Calculated properties

We ran DFT-PBEsol on CuAg₂Co (Pmm2) (-3% biaxial strain in the (001) plane) and found that its DOS near EF (about ±0.2 eV) is 0.890 states/eV per atom, its spin polarization near the Fermi level is -63.12 %, its largest atomic spin magnetic moment is 1.608 μ_B, its strain energy is 16.06 meV per atom and its mean biaxial stress (tension positive) is -6.254 GPa.

We ran revPBE on HfVMo2N4 (Pmm2) (on the lattice of HfZrMo2N4) and found that its DOS near EF (about ±0.2 eV) is 0.388 states/eV per atom.

We ran DFT-PBE on ordered LiCaSb₀.₅As₀.₅ (Pmm2) (-2.4% uniaxial strain along [100]) and found that its DOS near EF (about ±0.2 eV) is 0.262 states/eV per atom, its strain energy is 2.980 meV per atom and its σ (uniaxial, tension positive) is -1.320 GPa.

When a two-dimensional crystal of ordered Hf₀.₅Zr₀.₅SnSe₄ (+1.5% biaxial strain in its plane) is calculated with DFT (LDA) (remark: doubtful), the DOS near EF (about ±0.2 eV) is 0.202 states/eV per atom.

We ran DFT-PBE on TaWN2 (Pmm2) and found that its DOS near EF (about ±0.2 eV) is 0.391 states/eV per atom.

We ran DFT-PBEsol on Ir₂CoSi₆ (P-3m1) (on the lattice of CoNi2Si6) and found that its DOS near EF (about ±0.2 eV) is 0.275 states/eV per atom.

When MnPtNi6 (P4/mmm) is calculated with DFT-PBE, the DOS near EF (about ±0.2 eV) is 1.469 states/eV per atom, the spin polarization near the Fermi level is -51.06 % and the largest atomic spin magnetic moment is 3.271 μ_B.

We ran DFT-PBE on NiCo₂Fe₃ (Cmmm) (+1.5% biaxial strain in the (010) plane, other dimensions held) and found that its DOS near EF (about ±0.2 eV) is 1.010 states/eV per atom, its spin polarization near the Fermi level is -71.85 %, its largest atomic spin magnetic moment is 2.788 μ_B, its strain energy is 6.169 meV per atom and its mean biaxial stress (tension positive) is 5.870 GPa.

We ran DFT-PBE on VScC₂ (R-3m) (+1.5% biaxial strain in the (0001) plane) and found that its DOS near EF (about ±0.2 eV) is 0.226 states/eV per atom, its mean carrier speed at the Fermi energy is 3.904 10⁵ m/s, its strain energy is 5.733 meV per atom and its mean biaxial stress (tension positive) is 6.320 GPa.

We ran DFT-PBE on SnZnMn₆C₂ (P4/mmm) and found that its DOS near EF (about ±0.2 eV) is 0.754 states/eV per atom, its spin polarization near the Fermi level is -37.89 % and its largest atomic spin magnetic moment is 1.708 μ_B.

When TaZrC₂ (R-3m) (+4.5% shear strain between [1-100] and [0001]) is calculated with PW91, the DOS near EF (about ±0.2 eV) is 0.279 states/eV per atom and the mean carrier speed at the Fermi energy is 7.209 10⁵ m/s.

We ran DFT-PBEsol on Sr2MgOsO6 (Fm-3m) (+2.25% shear strain between [110] and [001]) and found that its DOS near EF (about ±0.2 eV) is 0.428 states/eV per atom, its spin polarization near the Fermi level is 46.79 %, its largest atomic spin magnetic moment is 1.102 μ_B, its strain energy is 1.518 meV per atom and its τ is 1.767 GPa.

When AlAgMo₃Nb₃ (Pmm2) (-1.2% uniaxial strain along [010]) is calculated with DFT-PBEsol, the DOS near EF (about ±0.2 eV) is 1.057 states/eV per atom, the strain energy is 2.425 meV per atom and the σ (uniaxial, tension positive) is -3.787 GPa.

When SnVSe₄ (P-3m1) is calculated with LDA (VWN) (remark: doubtful: the average over energy may be far from the value at the Fermi level itself, and can even change the other way), the DOS near EF (about ±0.2 eV) is 0.448 states/eV per atom.

We ran DFT-PBEsol on NbVO₄ (Cmmm) (-1.5% uniaxial strain along [100]) and found that its DOS near EF (about ±0.2 eV) is 0.626 states/eV per atom, its spin polarization near the Fermi level is 84.61 %, its largest atomic spin magnetic moment is 1.510 μ_B, its strain energy is 3.929 meV per atom and its σ (uniaxial, tension positive) is -6.779 GPa.

We ran LAK on MnFeAlAs (P21) (+2% uniaxial strain along [100]) and found that its DOS near EF (about ±0.2 eV) is 0.438 states/eV per atom, its spin polarization near the Fermi level is -6.13 % and its largest atomic spin magnetic moment is 2.867 μ_B.

We ran LDA (VWN) on hcp Ni (at 4.5 GPa) and found that its DOS near EF (about ±0.2 eV) is 1.973 states/eV per atom, its mean carrier speed at the Fermi energy is 1.992 10⁵ m/s, its spin polarization near the Fermi level is -82.25 % and its largest atomic spin magnetic moment is 0.611 μ_B. In the lab, Ni (Fm-3m) at ambient pressure shows an ordered moment of 0.62 μB (for Ni, neutron scattering).

When Al₅CuNi₂Ru₂ (P2/m) (-1.2% uniaxial strain along [001]) is calculated with DFT-PBE, the DOS near EF (about ±0.2 eV) is 0.357 states/eV per atom.

We ran DFT-PBEsol on 2H-Ag (-1% uniaxial strain along [0001]) and found that its DOS near EF (about ±0.2 eV) is 0.296 states/eV per atom.

We ran DFT-PBEsol on Au₂Sb (P4/nmm) (on the lattice of Cu2Sb) and found that its DOS near EF (about ±0.2 eV) is 0.300 states/eV per atom.

When Pt3SSe5 (P3m1) (-1.5% biaxial strain in the (0001) plane) is calculated with DFT-PBEsol, the DOS near EF (about ±0.2 eV) is 0.227 states/eV per atom.

When GaInGe (P6₃/mmc) is calculated with PBE+D3 (remark: doubtful), the DOS near EF (about ±0.2 eV) is 0.385 states/eV per atom.

When a sheet of WReSe4 is calculated with DFT (r2SCAN), the DOS near EF (about ±0.2 eV) is 0.453 states/eV per atom.

We ran DFT-PBE on PtCo₃GeSi₃ (R3) and found that its DOS near EF (about ±0.2 eV) is 0.459 states/eV per atom.

We ran DFT-PBE on ordered Hf₀.₂₅Ti₀.₇₅Si (Pm) (+1.2% uniaxial strain along [001]) and found that its DOS near EF (about ±0.2 eV) is 0.293 states/eV per atom.

We ran AM05 on TiNbSr₂O₆ (P4/mmm) (+1.6% uniaxial strain along [001]) and found that its DOS near EF (about ±0.2 eV) is 0.199 states/eV per atom.

We ran revPBE on Mg2MoN2Cl (P-6m2) and found that its DOS near EF (about ±0.2 eV) is 0.491 states/eV per atom.

We ran rev-vdW-DF2 on ordered Mg₀.₂₅Cd₀.₂₅Zn₀.₅O (P4mm) and found that its DOS near EF (about ±0.2 eV) is 0.063 states/eV per atom.

When Zr₂Hf₂CN₃ (R-3m) is calculated with optB88-vdW, the DOS near EF (about ±0.2 eV) is 0.294 states/eV per atom.

When Mn₄N (P-43m) is calculated with DFT-PBEsol (remark: doubtful), the DOS near EF (about ±0.2 eV) is 1.305 states/eV per atom.

When CrFe2Al (Fm-3m) is calculated with DFT-PBEsol, the DOS near EF (about ±0.2 eV) is 1.005 states/eV per atom, the mean carrier speed at the Fermi energy is 1.282 10⁵ m/s, the spin polarization near the Fermi level is 81.59 % and the largest atomic spin magnetic moment is 0.952 μ_B.

We ran DFT (LDA) on a two-dimensional crystal of MoWCdO₆ and found that its DOS near EF (about ±0.2 eV) is 0.417 states/eV per atom.